formula	symmetry	system	theory	remark	result	experimental value
BP	R-3m	-	HSE06 hybrid DFT	-	calculated minimum direct energy gap 3.348 eV	BP (F-43m): smallest direct gap = 4.25 eV (film, photo- and electroreflectance)
CaF2-type iron disilicide	-	-	DFT (PBEsol)	-	cell volume per atom 13 Å^3/atom	FeSi2 (P4/mmm): volume = 12.88 Å³/atom (diffraction)
tetragonal RbKCa₂P₂	P4mm	-	HSE06 hybrid DFT	-	formation enthalpy -0.9 eV/atom	-
Cd4MnSe2Te3	Imm2	-	r2SCAN meta-GGA	not the ground state	hole effective mass mh* harmonically averaged over directions 0.236 m_e; largest single-site spin moment (m_max) 4.553 μB	-
monoclinic Pt₃IrSi₂	Cm	-	DFT (PBEsol)	doubtful: it relaxed to a cell whose proportions differ from the given one's by over 8%	N(E) within ~0.2 eV of EF 0.185 states/eV per atom; Voigt–Reuss–Hill shear modulus 94.43 GPa; polycrystalline Young's modulus (Hill) 251.3 GPa; polarization-averaged intraband plasma energy 5.874 eV; bare in-plane plasma frequency ωp,ab 5.937 eV; unscreened plasma frequency along c 5.745 eV	-
BaAu2Ga2	I4/mmm	+1.5% uniaxial strain along [001]	PET-OMat-S (machine-learned potential)	without LO-TO splitting	highest-frequency Γ mode without LO–TO splitting 146 cm-1	-
rhombohedral Cd₃Hg₂Zn₂S₇	R3m	-	PET-OMat-S (machine-learned potential)	-	Voigt–Reuss–Hill shear modulus 19.44 GPa; polycrystalline Young's modulus (Hill) 52.12 GPa; elastic tensor component C11 82.76 GPa; elastic tensor component C12 39.24 GPa; elastic tensor component C13 36.99 GPa; elastic tensor component C33 99.82 GPa	-
cubic Ti₂MoZn	Fm3̄m	-	r²SCAN+SOC	-	N(E) within ~0.2 eV of EF 0.913 states/eV per atom; mean magnitude of the group velocity on the Fermi surface 3.162 10⁵ m/s	-
Sc6Ru2Li3Ag	I4mm	-	r2SCAN meta-GGA	-	formation enthalpy -0.2 eV/atom	-
trigonal Sn₆STe₅	P3̄m1	2 GPa	SG4	without LO-TO splitting	highest-frequency Γ mode without LO–TO splitting 194 cm-1	-
rhombohedral RbRhSe₂	R3̄m	-	PET-OMat-S (machine-learned potential)	without LO-TO splitting	highest-frequency Γ mode without LO–TO splitting 223 cm-1	-
trigonal Ti₄Ga₂CN	P3̄m1	-	DFT (PBEsol)	without LO-TO splitting	highest-frequency Γ mode without LO–TO splitting 674 cm-1	-
monoclinic La₆Tl₄AlGa	C2/m	-	DFT-LDA	doubtful: it includes the strain energy of another functional's geometry	excess enthalpy over a mechanical mixture of P3̄m1 La₃Tl₂Ga and P3̄m1 La₃Tl₂Al -0.586 meV atom⁻¹	-
Na2LaBiTe3S	Pm	-	r2SCAN meta-GGA	-	crystal density 5.266 g/cc; average nearest-neighbor distance 2.994 angstrom; a-axis lattice constant 7.795 angstrom; b 4.426 angstrom; lattice constant c 7.872 angstrom; conventional unit-cell parameter β 110.1 deg	-
trigonal TiSi₂C₃	P3m1	-	HSE06 hybrid DFT	-	cell volume per atom 11 Å^3/atom	-
cubic HfNiCuIn	F4̄3m	-	DFT (PBEsol)	without LO-TO splitting	highest-frequency Γ mode without LO–TO splitting 183 cm-1	-